Simulation summary

crystal; symmetry; case; functional; remark; result; experimental value
C₃H₆O; #14; -; HSE06+D3(BJ); -; calculated band gap E_g 5.31 eV; -
Rb₄ZnCdGeSn; #8; Cm-type order, 50% pairs of dissimilar atoms; B1WC; doubtful: it includes the strain energy of another functional's geometry; relative energy taking the Cm atomic ordering with 100% unlike-species pairs as zero 2.963 meV per atom; -
AgC₄N₃; #46; +1.6% equibiaxial strain in (010), other strain components zero; HSE06+D3(BJ); -; calculated E_g (direct) 4.835 eV; -
MgPbHg₂Te₄; #121; -; optB88-vdW; -; direction-averaged hole mass m_h (harmonic mean) 0.600 m₀; -
gamma′-Pt₃Al; -; under biaxial strain of -1.6% in the (110) plane; PBEsol+SOC; -; calculated band gap E_g 0.00 eV; -
AlB₅N₅As; #187; -; LDA; -; calculated E_g (direct) 0.469 eV; -
Mg₂Pt₅P₂; #123; -; GGA-PBEsol; -; incompressibility 182 GPa; -
Hf₃B₂N; #164; +2.4% [0001] uniaxial strain; SCAN+rVV10; -; electronic DOS in a window of about ±0.2 eV centered on the Fermi energy 0.321 states/eV per atom; -
Ca₄Pd₃PtZn₂; #5; -; HSE06; -; calculated band gap E_g 0.00 eV; -
Na3CrBr6; P-31c; -; GGA-PBEsol; -; Θ_D (elastic) 148.4 K; -
BaCa₂MgSnSiO₈; #143; -; MACE-MPA-0 (machine-learned potential); -; ΔE_f -2.74 eV per atom; -
CrRh₆Sn; #123; -; r²SCAN; -; net magnetization 0.14 Bohr magnetons per atom; -
Al4BP5; I-4m2; -; HSE06; -; "lattice parameter a 3.702 Å; c-axis lattice parameter 27.07 Å; density 2.449 g/cm³; mean NN distance 2.274 Å"; -
rocksalt NaF; #225; -; GGA-PBEsol; -; average volume per atom 12.4 A^3/atom; volume 12.44 Å³/atom (303 K, diffraction)
SrRu₂Se₆; #162; -; MACE-MPA-0 (machine-learned potential); -; min. optical phonon freq. at Γ (imag. as negative) -33.17 cm^-1; -
C₁₂H₁₆CdN₂O₈; #12; external pressure of 3 GPa; r2SCAN+D3(BJ); doubtful; direction-averaged hole mass m_h (harmonic mean) 2.846 m₀; -
ordered Sn₀.₂Ge₀.₈Se; #71; +1% [001] uniaxial strain; GGA-PBEsol; -; average volume per atom 22.6 A^3/atom; -
Au₅AgSb; #123; -; r²SCAN; -; average volume per atom 19.7 A^3/atom; -
CsCrSO₆; #149; -; GGA-PBEsol; -; maximum local spin moment 1.015 μ_B; -
Pb₂ZrSnO₆; #6; +1.5% equibiaxial strain in (001), other strain components zero; SevenNet-l3i5 (machine-learned potential); -; "elastic strain energy 5.343 meV per atom; direction-averaged in-plane stress σ_ip (positive for tension) 3.696 GPa"; -
CsRbK₂Sr₄Bi₄; #107; under biaxial strain of -0.8% in the (001) plane; GLLB-SC; -; direction-averaged hole mass m_h (harmonic mean) 1.040 m₀; -
ZnMnSi; P4/nmm; -; OFR2; "not the ground state; doubtful: it includes the strain energy of another functional's geometry"; ΔE_f -0.15 eV per atom; -
KOsOBr₄; #12; -0.8% [001] uniaxial strain; r2SCAN+D3(BJ); -; calculated band gap E_g 0.00 eV; -
γ-MnS; #186; spin spiral, turn angle 90°; HSE06; doubtful: the result may have an error that comes from the set-up or the analysis; calculated band gap E_g 2.22 eV; -
ScCo₂Ga₄; #166; -; r²SCAN; -; average volume per atom 14.5 A^3/atom; -
orthorhombic BaCu₂Se₂; -; under biaxial strain of +1.5% in the (001) plane; GGA-PBEsol; -; average volume per atom 21.2 A^3/atom; unstrained BaCu2Se2 (Pnma): volume 21.75 Å³/atom (diffraction)
RbKCl₂F₁₂; #148; -; r²SCAN; -; direction-averaged hole mass m_h (harmonic mean) 5.833 m₀; -
NaCdCl3; R-3; -; DD-PBE0; -; calculated E_g (direct) 6.687 eV; -
NbIr₂Co; #38; -; rMS-RPBEl; doubtful: it includes the strain energy of another functional's geometry; energy difference ΔE with respect to the Cmcm phase 15.10 meV per atom; -
SrPbNb₄O₁₂; #10; fixed BaSrNb₄O₁₂ cell; HSE06+BSE; -; "lowest direct exciton binding energy 0.581 eV; BSE refractive index at 589 nm 2.406"; -
Li₄SnSiS₆; #1; +3% [100] uniaxial strain; GGA-PBEsol; -; average volume per atom 20.7 A^3/atom; -
Al4N3P; Cm; -; r²SCAN; -; ΔE_f -1.15 eV per atom; -